crystal  symmetry  case  functional  remark  result  measured
rhombohedral ordered Ta1.5Nb1.5Pt  #148  2/2 superlattice  DFT (PBEsol)  -  electronic DOS in a window of about ±0.4 eV centered on the Fermi energy 1.031 states/eV per atom  -
orthorhombic ordered YSn0.5Ge0.5  #38  1/1 superlattice  DFT (PBEsol)  -  volume 24 Å3/atom  -
orthorhombic Pt2Rh2CuAl3  #47  3/3 superlattice  DFT (r2SCAN)  -  crystal density 11.32 g/cm3; average nearest-neighbor distance ⟨dNN⟩ 2.563 angstrom; lattice parameter a 3.230 angstrom; lattice parameter b 8.191 angstrom; length of lattice vector c 12.31 angstrom; avg. distance from Rh to its 8 NNs 2.595 angstrom  -
rhombohedral KNbO3  #160  -  HSE06+BSE  -  median photon energy of the optical transitions 7.064 eV  -
tetragonal NiPdAl  #127  1/1 superlattice  DFT (LDA)  doubtful: it includes the strain energy of another functional's geometry  formation energy -0.4 eV atom⁻¹  -
CaMgPb2P4  I-4  3 + 3 superlattice  hybrid DFT (HSE06)  -  crystal density 4.396 g/cm3; average nearest-neighbor distance ⟨dNN⟩ 2.620 angstrom; lattice parameter a 6.200 angstrom; length of lattice vector c 35.54 angstrom; avg. distance from Mg to its 4 NNs 2.598 angstrom; avg. distance from Ca to its 4 NNs 2.784 angstrom  -
Ir2Rh4Al3Ga3  Pmmm  1 + 1 superlattice  r2SCAN+SOC  -  electronic DOS in a window of about ±0.4 eV centered on the Fermi energy 0.336 states/eV per atom  -
orthorhombic Co4NiPt  #31  2/2 superlattice  EAM (force field)  -  Debye temperature (elastic) 331.4 K  -
hexagonal CeAgGe  #186  -  MVS  doubtful: the cells may be in different spin or electronic states, so their differences needn't come from the stated change  highest spin moment of any atom 0.978 μB  ordered moment 1.6 μB (for Ce, neutron powder diffraction)
tetragonal Ga2BiSb  #115  2/2 superlattice  DFT (r2SCAN)  -  crystal density 6.417 g/cm3; average nearest-neighbor distance ⟨dNN⟩ 2.696 angstrom; lattice parameter a 4.420 angstrom; length of lattice vector c 12.46 angstrom; avg. distance from Sb to its 4 NNs 2.677 angstrom; avg. distance from Bi to its 4 NNs 2.731 angstrom  -
CuNiZn2Ge  P2/m  1 + 1 superlattice  MACE-MPA-0 (machine-learned potential)  -  formation energy -0.1 eV atom⁻¹  -
rhombohedral Ta3Nb3GaPt  #146  1/1 superlattice  vdW-DF-cx  doubtful: it includes the strain energy of another functional's geometry  formation energy -0.3 eV atom⁻¹  -